compound  space group  case  observed  method  remark  result
BiInPdNi<sub>3</sub>  P3m1  -  -  LAK  doubtful: it includes the strain energy of another functional's geometry  formation energy from the elements 0.2 eV atom⁻¹
CuAu-ordered Al<sub>0.5</sub>Ga<sub>0.5</sub>N  -  -  -  PBEsol+D3  -  theoretical electronic band gap 2.9 eV
wurtzite CdSe  P6<sub>3</sub>mc  -  volume 28.05 Å³/atom (diffraction)  PET-MAD-S 1.6+D3(BJ) (machine-learned potential)  -  V/N 28 Å3/atom
In3Ga2AlP6  Cm  -1% uniaxial strain along [100]  -  DFT-PBEsol  -  harmonic mean of the directional hole effective masses 0.198 m_0; energy difference ΔE with respect to the unstrained lattice 0.917 meV per atom; axial stress under uniaxial loading (tensile positive) -1.247 GPa
Sn<sub>4</sub>P<sub>3</sub>  R-3m  -  -  rev-vdW-DF2  -  V/N 24 Å3/atom
hexagonal CdTe  -  -  CdTe (F-43m): volume 34.01 Å³/atom (diffraction)  DFT-PBE  -  V/N 37 Å3/atom
TiSrO<sub>3</sub>  Amm2  ε_[100] = +1.6%, uniaxial  unstrained TiSrO3 (cubic perovskite, Pm-3m): highest zone-centre phonon 546.1 cm⁻¹ (single crystal, 300 K, FTIR reflectivity)  DFT-PBEsol  without LO-TO splitting  highest-frequency Γ mode without LO–TO splitting 540 cm⁻¹
Cu  Fm-3m  -  volume 11.49 Å³/atom (180 K, diffraction)  DFT-PBE  -  V/N 12 Å3/atom
Sn<sub>3</sub>Ge<sub>2</sub>C  P3m1  -  -  PET-OMat-S (machine-learned potential)  -  elastic modulus C<sub>11</sub> 69.76 GPa; elastic modulus C<sub>12</sub> 39.98 GPa; elastic modulus C<sub>13</sub> 17.42 GPa; elastic modulus C<sub>33</sub> 68.81 GPa; elastic modulus C<sub>44</sub> -2.76 GPa
PdSe  P4<sub>2</sub>/m  ε_[100] = +2%, uniaxial  unstrained PdSe (B34, PdS type, P42/m): c = 6.912 Å; unstrained PdSe (P42/m): density 7.8 g/cm³  DFT-PBEsol  -  lattice parameter c 6.884 Å; mass per unit volume 7.850 g/cm³; mean nearest-neighbour (NN) spacing 2.436 Å; shortest center-to-vertex distance in the Pd coordination polyhedron 2.428 Å; maximum distance from Pd to its first-shell neighbors 2.464 Å; ⟨ε<sub>⊥</sub>⟩ -0.766 %
ordered Mg<sub>0.5</sub>Cd<sub>0.5</sub>C<sub>6</sub>  P6/mmm  under 20 GPa pressure  -  DFT-PBEsol  -  density of electronic states g(E) within roughly 0.4 eV on either side of the Fermi level 0.175 states/eV per atom
ordered Sn<sub>0.5</sub>Ge<sub>0.5</sub>O<sub>2</sub>  Cmmm  +1% equibiaxial strain in (001)  -  DFT (LDA)  without LO-TO splitting  highest-frequency Γ mode without LO–TO splitting 772 cm⁻¹